DFT results

We ran DFT-r2SCAN on Sr$_2$Zn$_3$Ga$_4$Pb (P$\bar{4}$m2, No. 115) (uniaxial strain ε = +1.6% along [110]) and found that its a-axis lattice constant is 4.470 Å, its c-axis length is 11.04 Å, its density is 6.455 g cm⁻³, its mean nearest-neighbour distance is 2.750 Å, its minimum first-shell coordination distance d$_{min}$ of Sr is 3.364 Å and its first-shell Sr bond distance (max.) is 3.971 Å.

We ran DFT-r2SCAN on Au$_3$AgSn$_3$ (Cm, No. 8) (+1% equibiaxial strain in (100)) and found that its a-axis lattice constant is 13.13 Å, its length of lattice vector b is 4.409 Å, its c-axis length is 5.652 Å, its density is 11.20 g cm⁻³, its mean nearest-neighbour distance is 2.788 Å and its minimum first-shell coordination distance d$_{min}$ of Sn is 2.724 Å.

When KOsOBr4 (C2/m) (-1.6% uniaxial strain along [001]) is calculated with r²SCAN+D3(BJ), the a-axis lattice constant is 13.07 Å, the length of lattice vector b is 3.707 Å, the c-axis length is 7.568 Å, the density is 5.364 g cm⁻³, the mean nearest-neighbour distance is 2.428 Å and the minimum first-shell coordination distance d$_{min}$ of Br is 2.497 Å.

We ran DFT-r2SCAN on SrMg3PbN4 (Cm) (-3% uniaxial strain along [001]) and found that its a-axis lattice constant is 11.98 Å, its length of lattice vector b is 3.524 Å, its c-axis length is 8.345 Å, its density is 5.439 g cm⁻³, its mean nearest-neighbour distance is 2.138 Å and its minimum first-shell coordination distance d$_{min}$ of N is 2.005 Å.

When CsCl-type NiTi (under an applied pressure of 8 GPa) is calculated with DFT-r2SCAN, the a-axis lattice constant is 2.947 Å, the density is 6.911 g cm⁻³, the mean nearest-neighbour distance is 2.552 Å, the minimum first-shell coordination distance d$_{min}$ of Ti is 2.552 Å, the first-shell Ti bond distance (max.) is 2.552 Å and the (V − V$_0$)/V$_0$ is -4.140 %. In the lab, NiTi (CsCl type, Pm-3m) at ambient pressure shows a = 3.02 Å. In the lab, NiTi (austenite, Pm-3m) at ambient pressure shows a density of 6.45 g/cm³ (typical value for wire).

When double perovskite Sr$_2$YNbO$_6$ (under an applied pressure of 8 GPa) is calculated with DFT-r2SCAN, the a-axis lattice constant is 5.722 Å, the length of lattice vector b is 5.793 Å, the c-axis length is 9.916 Å, the density is 5.593 g cm⁻³, the mean nearest-neighbour distance is 2.098 Å and the ⟨d$_{NN}$⟩ (Nb site, 6-fold coordination) is 1.980 Å.

We ran HSE06+D3 on S (C2/c) (at 8 GPa) and found that its a-axis lattice constant is 12.12 Å, its length of lattice vector b is 9.125 Å, its c-axis length is 7.274 Å, its density is 2.777 g cm⁻³, its mean nearest-neighbour distance is 2.003 Å and its minimum first-shell coordination distance d$_{min}$ of S is 1.983 Å. Experiment gives S (octahedral (orthorhombic), Fddd) at ambient pressure a density of 2.07 g/cm³ (273 K).

We ran DFT-r2SCAN on Ba$_3$ZnSe$_4$ (R$\bar{3}$c, No. 167) and found that its a-axis lattice constant is 9.596 Å, its c-axis length is 19.72 Å, its density is 5.026 g cm⁻³, its mean nearest-neighbour distance is 2.858 Å, its minimum first-shell coordination distance d$_{min}$ of Ba is 3.358 Å and its first-shell Ba bond distance (max.) is 3.392 Å.

We ran DFT-r2SCAN on Hf$_2$ZrCo (Cmc2$_1$, No. 36) and found that its a-axis lattice constant is 3.196 Å, its length of lattice vector b is 10.73 Å, its c-axis length is 9.002 Å, its density is 10.91 g cm⁻³, its mean nearest-neighbour distance is 2.562 Å and its minimum first-shell coordination distance d$_{min}$ of Zr is 2.555 Å.

When SnY$_4$S$_7$ (P$\bar{3}$m1, No. 164) is calculated with r²SCAN+rVV10, the a-axis lattice constant is 4.018 Å, the c-axis length is 21.66 Å, the density is 3.831 g cm⁻³, the mean nearest-neighbour distance is 2.715 Å, the minimum first-shell coordination distance d$_{min}$ of S is 2.618 Å and the first-shell S bond distance (max.) is 2.925 Å.

We ran DFT-HSE06 on MgGa$_2$SnN$_4$ (Pmm2, No. 25) (uniaxial strain ε = -3.6% along [010]) and found that its a-axis lattice constant is 3.276 Å, its length of lattice vector b is 6.355 Å, its c-axis length is 4.755 Å, its density is 5.677 g cm⁻³, its mean nearest-neighbour distance is 1.957 Å and its minimum first-shell coordination distance d$_{min}$ of Ga is 1.878 Å.

When NaLi$_2$Rh$_3$S$_6$ (R$\bar{3}$, No. 148) is calculated with DFT-HSE06, the a-axis lattice constant is 6.159 Å, the c-axis length is 17.98 Å, the density is 4.537 g cm⁻³ and the mean nearest-neighbour distance is 2.455 Å.

When UAsSe (P4/nmm, No. 129) is calculated with DFT-PBEsol, the a-axis lattice constant is 3.920 Å, the c-axis length is 8.164 Å, the density is 10.38 g cm⁻³ and the mean nearest-neighbour distance is 2.830 Å. Experimentally, it has a = 3.981, c = 8.371 Å (diffraction) and a density of 9.831 g/cm³ (PbFCl type, X-ray diffraction).

When Fe$_3$Co$_2$Pt$_6$Ni (Amm2, No. 38) (under an applied pressure of 3 GPa) is calculated with DFT-PBEsol, the a-axis lattice constant is 2.668 Å, the length of lattice vector b is 5.348 Å, the c-axis length is 21.88 Å, the density is 16.11 g cm⁻³, the mean nearest-neighbour distance is 2.613 Å and the minimum first-shell coordination distance d$_{min}$ of Ni is 2.617 Å.

We ran DFT-PBEsol on ZrPtIn (P$\bar{6}$2m, No. 189) and found that its a-axis lattice constant is 7.425 Å, its c-axis length is 3.605 Å, its density is 11.61 g cm⁻³ and its mean nearest-neighbour distance is 2.774 Å.

We ran DFT-r2SCAN on Pb$_3$Ge$_2$Sn (I$\bar{4}$m2, No. 119) and found that its a-axis lattice constant is 4.525 Å, its c-axis length is 19.91 Å, its density is 7.215 g cm⁻³, its mean nearest-neighbour distance is 2.767 Å, its minimum first-shell coordination distance d$_{min}$ of Ge is 2.708 Å and its first-shell Ge bond distance (max.) is 2.760 Å.

When HfZr$_2$NiSi$_4$ (Pm, No. 6) (-0.75% equibiaxial strain in (010)) is calculated with DFT-r2SCAN, the a-axis lattice constant is 5.050 Å, the length of lattice vector b is 3.771 Å, the c-axis length is 7.018 Å, the density is 6.699 g cm⁻³, the mean nearest-neighbour distance is 2.478 Å and the minimum first-shell coordination distance d$_{min}$ of Si is 2.265 Å.

When Ti2CrPt9 (P4/mmm) (-3% biaxial strain in the (110) plane) is calculated with DFT-PBEsol, the a-axis lattice constant is 3.890 Å, the c-axis length is 11.32 Å, the density is 18.49 g cm⁻³, the mean nearest-neighbour distance is 2.666 Å, the minimum first-shell coordination distance d$_{min}$ of Pt is 2.666 Å and the first-shell Pt bond distance (max.) is 2.833 Å.

When SrIrPb (P4/nmm) (at 4 GPa) is calculated with DFT-PBEsol, the a-axis lattice constant is 4.471 Å, the c-axis length is 7.261 Å, the density is 11.14 g cm⁻³, the mean nearest-neighbour distance is 2.885 Å and the ⟨d$_{NN}$⟩ (Sr site, 8-fold coordination) is 3.200 Å.

When Al2GeS (I-42d) (at 6 GPa) is calculated with DFT-HSE06, the a-axis lattice constant is 5.424 Å, the c-axis length is 11.05 Å, the density is 3.242 g cm⁻³, the mean nearest-neighbour distance is 2.359 Å, the minimum first-shell coordination distance d$_{min}$ of S is 2.355 Å and the first-shell S bond distance (max.) is 2.355 Å.

We ran DFT-r2SCAN on Ti$_3$Cu$_4$ (I4/mmm, No. 139) (uniaxial strain ε = -0.8% along [001]) and found that its a-axis lattice constant is 3.124 Å, its c-axis length is 19.68 Å, its density is 6.881 g cm⁻³, its mean nearest-neighbour distance is 2.576 Å, its minimum first-shell coordination distance d$_{min}$ of Cu is 2.540 Å and its first-shell Cu bond distance (max.) is 3.124 Å. As measured, unstrained Ti3Cu4 (tetragonal, I4/mmm) has a = 3.13, c = 19.94 Å.

We ran DFT-r2SCAN on Zr$_2$WTi$_2$C$_5$ (R3m, No. 160) (uniaxial strain ε = -1% along [0001]) and found that its a-axis lattice constant is 3.183 Å, its c-axis length is 38.50 Å, its density is 7.698 g cm⁻³, its mean nearest-neighbour distance is 2.225 Å, its minimum first-shell coordination distance d$_{min}$ of W is 2.195 Å and its first-shell W bond distance (max.) is 2.199 Å.

When Ba$_2$Li$_6$In (P$\bar{3}$m1, No. 164) (uniaxial strain ε = +1.5% along [0001]) is calculated with DFT-r2SCAN, the a-axis lattice constant is 6.428 Å, the c-axis length is 7.424 Å, the density is 2.695 g cm⁻³ and the first-shell Li bond distance (max.) is 3.949 Å.

We ran DFT-HSE06 on Pb$_4$Sn$_3$S$_6$Se (Cm, No. 8) (uniaxial strain ε = +1% along [010]) (remark: doubtful: the cell may not be fully relaxed) and found that its a-axis lattice constant is 14.00 Å, its c-axis length is 12.62 Å, its minimum first-shell coordination distance d$_{min}$ of Pb is 2.802 Å, its first-shell Pb bond distance (max.) is 3.216 Å and its mean ε$_{trans}$ is -0.308 %.